First-principles data

At the DFT-PBE level, calcium hydride chloride [No. 194] shows a mean atomic volume of 17.6 Å³/atom. Experimentally, CaHCl (P4/nmm) has a volume of 16.96 Å³/atom (diffraction).
According to DFT-PBEsol, Re₂AuGa intermetallic [No. 123] has a mean atomic volume of 14.9 Å³/atom.